Calculated properties

PbCd₃S₃Se (#160); r2SCAN; average volume per atom 28.6 Å3/atom
C₄H₈N₁₀S₈ (#2); r²SCAN+D4; total (electronic + ionic) dielectric constant 6.6
Ta₃WO₈ (#139); HSE06; average volume per atom 10.1 Å3/atom
PtNiGeSi (P4mm); r2SCAN; lattice parameter a 3.389 Å; unit-cell edge length c 4.841 Å; ρ 10.59 g/cm³; mean distance to the closest neighbouring atom 2.348 Å
HfVPtS6 (Cm); HISS; computed energy gap 1.40 eV
Y2C3N6 (C2/m), +2% uniaxial strain along [010]; PBEsol; computed direct gap Eg,dir 2.555 eV
SrPdAs (#187); SOGGA; single-crystal elastic constant C33 81.51 GPa; single-crystal elastic constant C44 31.21 GPa; Poisson's ratio νH in the Hill approximation 0.302; vL (polycrystal) 4.268 km/s; transverse acoustic velocity vT in polycrystalline form 2.274 km/s; Debye temperature from elastic constants 266.5 K
triiron boride (Fe₃B) (#62), +1.5% [001] uniaxial strain, lateral dimensions fixed; r2SCAN; net magnetic moment μ 1.72 μB/atom
Th3P4-type U₃Sb₄; PET-OMat-S+D3(BJ) (machine-learned potential); average volume per atom 25.7 Å3/atom [experiment: volume 27.02 Å³/atom (diffraction)]
Xe (Fm-3m); r²SCAN+D3(BJ); strong-absorption onset (α = 10 μm⁻¹) 7.685 eV; R(589 nm) 4.691 %; 589 nm refractive index 1.553; Im(ñ) at 589 nm 0.000; 193 nm refractive index 1.803; Im(ñ) at 193 nm 0.000 [experiment: Xe (solid, Fm-3m): refractive index 1.49 (at 488 nm, 60 K)]
Ca₂LaPO₆ (#14); r2SCAN; conduction-band effective mass 1.05 mₑ
HfFe₅ (#216); PBEsol; lattice parameter a 6.688 Å; ρ 10.16 g/cm³; mean distance to the closest neighbouring atom 2.491 Å; shortest bond length from Hf to its first coordination sphere 2.774 Å; largest Hf–ligand distance in the first coordination shell 2.896 Å
BTe (#42); HSE06; computed direct gap Eg,dir 3.160 eV; median optical transition energy E_med 5.593 eV
PdAu4 (Immm); r2SCAN; heat of formation -0.07 eV/atom
ScAg₅As (#123), (001) plane strained biaxially by -1%; r2SCAN; average volume per atom 19.2 Å3/atom
MoRh₆Ga (#123), +2.4% strain applied along the [100] axis; HSE06; average volume per atom 13.8 Å3/atom
UMn₂Ge₂ (#139); HSE06; net magnetic moment μ 2.19 μB/atom [experiment: saturation moment per atom 1.23 μB (single crystal, pulsed-field magnetisation along the easy c axis)]
Pt₂Al₃ (#164); r2SCAN; average volume per atom 16.0 Å3/atom
SrGa₂P₂ (#194); PBEsol; min. optical phonon freq. at Γ (imag. as negative) 49.66 cm-1; R(589 nm) 41.79 %; 589 nm refractive index 4.529; Im(ñ) at 589 nm 0.744; 193 nm refractive index 0.998; Im(ñ) at 193 nm 2.376
CdZnTe₂ (#115), +1% strain applied along the [110] axis; PET-OMAD-S (machine-learned potential); elastic strain energy 0.306 meV/atom; σ_uniaxial (tensile > 0) 0.320 GPa
Lu2MnIr4As3 (P-4m2); PBEsol (remark: not the ground state); average volume per atom 16.8 Å3/atom
GdO₂ (#136); PBEsol+U; electronic DOS in a window of about ±0.2 eV centered on the Fermi energy 0.887 states/eV per atom; spin polarization P close to the Fermi level 99.98 %; maximum atom-resolved spin moment 6.822 μ_B; energy relative to the C2/m phase 464.1 meV/atom
Ti4MnCo (Cmmm); r2SCAN; average volume per atom 14.2 Å3/atom
Sc₆NiPt₃Cu₆ (#174), external pressure of 3 GPa; r2SCAN; computed energy gap 0.00 eV
Mo3Te2S2 (C2/m); MACE-MPA-0 (machine-learned potential); heat of formation -0.33 eV/atom
Nb₂Co₃Al (#65); MACE-MPA-0 (machine-learned potential); min. optical phonon freq. at Γ (imag. as negative) 59.31 cm-1
Y₂CoNi₄Si₃ (#115); PET-OMat-S (machine-learned potential) (remark: without LO-TO splitting); highest Γ-point phonon frequency 364 cm-1
SC16 gallium monoarsenide (#205), -1% strain applied along the [110] axis; r2SCAN; elastic strain energy 0.740 meV/atom; σ_uniaxial (tensile > 0) -1.194 GPa
Li₂Au₂SeS (#12); mBJ; computed direct gap Eg,dir 2.272 eV
CsLiSn₄Cl₁₀ (#97); PBEsol; average volume per atom 26.6 Å3/atom
V5Ru2Fe (I4/mmm); r2SCAN; lattice parameter a 4.157 Å; unit-cell edge length c 11.82 Å; ρ 8.334 g/cm³; mean distance to the closest neighbouring atom 2.528 Å; shortest bond length from V to its first coordination sphere 2.514 Å; largest V–ligand distance in the first coordination shell 3.085 Å
SnGeSi₄C₄ (#8), external pressure of 12 GPa; r2SCAN; average volume per atom 12.3 Å3/atom